Compound & Space group & Case & Method & Remark & Result & observed \\
\hline
Ba2FeNbO6 & P4/mmm & +1.5% biaxial strain in the (001) plane & GGA-PBEsol & not the ground state & density of states within about 0.2 eV of the Fermi level 0.261 states/eV per atom; spin polarisation near the Fermi level -38.04 %; largest spin moment on one atom 3.421 μB; energy relative to the unstrained cell 4.611 meV/atom; mean in-plane stress, positive in tension 4.073 GPa & - \\
Ag & Fm-3m & - & r²SCAN & - & density of states within about 0.2 eV of the Fermi level 0.258 states/eV per atom; mean Fermi velocity 14.71 10⁵ m/s; shear modulus (Hill average) 29.94 GPa; Young's modulus (Hill average) 81.97 GPa; elastic constant C11 125.5 GPa; elastic constant C12 93.71 GPa & shear modulus = 28 GPa (approximate), Young's modulus = 75 GPa (fcc), C11 = 120 GPa (fcc, single crystal, 298 K), C12 = 89.4 GPa (single crystal) \\
MgPb & Pmma, orthorhombic & (001)-plane biaxial strain: +3% & revPBE & - & density of states within about 0.2 eV of the Fermi level 0.455 states/eV per atom; mean in-plane stress, positive in tension 0.839 GPa & - \\
In₂NP & P-6m2, hexagonal & - & rev-vdW-DF2 & doubtful & density of states within about 0.2 eV of the Fermi level 0.204 states/eV per atom & - \\
CaRu₂ZrO₆ & R32, rhombohedral & at 10 GPa & GGA-PBE & - & density of states within about 0.2 eV of the Fermi level 0.647 states/eV per atom; spin polarisation near the Fermi level -19.45 %; largest spin moment on one atom 0.490 μB & - \\
SrGeN₂ & P4/nmm, tetragonal & - & r²SCAN & doubtful & density of states within about 0.2 eV of the Fermi level 0.117 states/eV per atom & - \\
CoPtAl₂ & Fm-3m, cubic & - & optB88-vdW & - & density of states within about 0.2 eV of the Fermi level 0.368 states/eV per atom; mean Fermi velocity 5.564 10⁵ m/s; spin polarisation near the Fermi level -5.84 %; shear modulus (Hill average) 70.34 GPa; Young's modulus (Hill average) 186.2 GPa; elastic constant C11 234.1 GPa & - \\
LuS & P6₃/mmc, hexagonal & - & r²SCAN & - & density of states within about 0.2 eV of the Fermi level 0.503 states/eV per atom; mean Fermi velocity 5.079 10⁵ m/s; energy relative to the rocksalt structure 100.2 meV/atom & - \\
WAs & P6₃mc, hexagonal & - & DFT-LDA & - & density of states within about 0.2 eV of the Fermi level 0.969 states/eV per atom; mean Fermi velocity 3.442 10⁵ m/s & - \\
beta′-NbRu & - & at 3 GPa & rSCAN & - & density of states within about 0.2 eV of the Fermi level 1.104 states/eV per atom; mean Fermi velocity 4.867 10⁵ m/s & - \\
CoCuAl₂ & P4/mmm, tetragonal & - & DFT-LDA & - & density of states within about 0.2 eV of the Fermi level 0.540 states/eV per atom; mean Fermi velocity 4.332 10⁵ m/s; largest spin moment on one atom 0.000 μB & - \\
CdSnSeTe & P4/mmm, tetragonal & - & vdW-DF-cx & - & density of states within about 0.2 eV of the Fermi level 0.212 states/eV per atom; mean Fermi velocity 6.798 10⁵ m/s & - \\
A15 V₃Ga & Pm-3n, cubic & - & DFT-LDA & - & density of states within about 0.2 eV of the Fermi level 1.925 states/eV per atom; largest spin moment on one atom 0.000 μB & - \\
Mg₆Zn₂CN & P4/mmm, tetragonal & (100)-plane biaxial strain: -1.6% & GGA-PBE & - & density of states within about 0.2 eV of the Fermi level 0.328 states/eV per atom; energy relative to the unstrained cell 3.387 meV/atom; mean in-plane stress, positive in tension -2.140 GPa & - \\
AlBP2 & C2/m & at 4 GPa & GGA-PBEsol & - & density of states within about 0.2 eV of the Fermi level 0.240 states/eV per atom & - \\
Hf2Zr2C3N & R3m & +0.75% uniaxial strain along [0001] & r²SCAN & - & density of states within about 0.2 eV of the Fermi level 0.149 states/eV per atom & - \\
EuZnSe₂ & R-3m, rhombohedral & - & LDA (VWN) & doubtful & density of states within about 0.2 eV of the Fermi level 0.529 states/eV per atom; spin polarisation near the Fermi level 84.93 % & - \\
CrW₂CN₂ & Amm2, orthorhombic & - & r²SCAN & - & density of states within about 0.2 eV of the Fermi level 0.474 states/eV per atom & - \\
RhAgCd₂ & Fm-3m, cubic & using the AuAgCd₂ cell parameters & GGA-PBE & - & density of states within about 0.2 eV of the Fermi level 0.512 states/eV per atom; mean Fermi velocity 6.644 10⁵ m/s; Drude plasma energy (mean over directions) 5.993 eV; resistivity times mean free path, ρλ (mean over directions) 10.42 10⁻¹⁶ Ω m² & - \\
δ-TiH2 & Fm-3m & - & GGA-PBE & - & density of states within about 0.2 eV of the Fermi level 0.584 states/eV per atom; mean Fermi velocity 1.896 10⁵ m/s & - \\
CdMnTe₂ & P-3m1, trigonal & - & DFT-LDA & - & density of states within about 0.2 eV of the Fermi level 0.361 states/eV per atom; mean Fermi velocity 4.091 10⁵ m/s; spin polarisation near the Fermi level 0.86 %; largest spin moment on one atom 4.499 μB & - \\
Ag₂MgHfSe₄ & P-3m1, trigonal & - & GGA-PBEsol & - & density of states within about 0.2 eV of the Fermi level 0.451 states/eV per atom & - \\
VRh₃ & Pm-3m, cubic & +0.8% uniaxial strain parallel to [001] & GGA-PBEsol & - & density of states within about 0.2 eV of the Fermi level 0.607 states/eV per atom; mean Fermi velocity 4.750 10⁵ m/s; energy relative to the unstrained cell 0.868 meV/atom; uniaxial stress, positive in tension 2.719 GPa & - \\
Fe₂AsI & P-6m2, hexagonal & - & GGA-PBEsol & - & density of states within about 0.2 eV of the Fermi level 1.025 states/eV per atom; mean Fermi velocity 2.061 10⁵ m/s; spin polarisation near the Fermi level -54.82 %; largest spin moment on one atom 1.937 μB & - \\
Tc₂Al & I4/mmm, tetragonal & -2.25% uniaxial strain parallel to [001] & r²SCAN & - & density of states within about 0.2 eV of the Fermi level 0.537 states/eV per atom; mean Fermi velocity 4.488 10⁵ m/s; energy relative to the unstrained cell 3.893 meV/atom; uniaxial stress, positive in tension -3.936 GPa & - \\
Y₃Hf₃CoHg₂ & Amm2, orthorhombic & -2.4% uniaxial strain parallel to [010] & r²SCAN & - & density of states within about 0.2 eV of the Fermi level 1.165 states/eV per atom & - \\
Os & P63/mmc & +1.5% biaxial strain in the (0001) plane & r²SCAN & - & density of states within about 0.2 eV of the Fermi level 0.563 states/eV per atom; mean Fermi velocity 8.036 10⁵ m/s; energy relative to the unstrained cell 16.75 meV/atom; mean in-plane stress, positive in tension 12.21 GPa & - \\
Mn2Co2N & P4/mmm & -1% biaxial strain in the (110) plane & r²SCAN & - & density of states within about 0.2 eV of the Fermi level 0.649 states/eV per atom; spin polarisation near the Fermi level -7.45 %; largest spin moment on one atom 3.092 μB & - \\
TiReS₄ & P-6m2, hexagonal & at 6 GPa & GGA-PBEsol & - & density of states within about 0.2 eV of the Fermi level 0.798 states/eV per atom & - \\
A15 Zr₃Sn & - & - & revPBE & - & density of states within about 0.2 eV of the Fermi level 1.403 states/eV per atom & - \\
NiAuMg₂ & P4/mmm, tetragonal & (110)-plane biaxial strain: -0.5% & optB86b-vdW & - & density of states within about 0.2 eV of the Fermi level 0.449 states/eV per atom; mean Fermi velocity 6.801 10⁵ m/s & - \\
B1 ErSb & - & (111)-plane biaxial strain: +1% & GGA-PBE & - & density of states within about 0.2 eV of the Fermi level 2.194 states/eV per atom; mean Fermi velocity 1.110 10⁵ m/s; spin polarisation near the Fermi level -78.21 %; largest spin moment on one atom 2.607 μB; energy relative to the unstrained cell -111.0 meV/atom; mean in-plane stress, positive in tension 0.605 GPa & unstrained ErSb (Fm-3m): ordered moment = 7 μB (powder, for Er, neutron diffraction) \\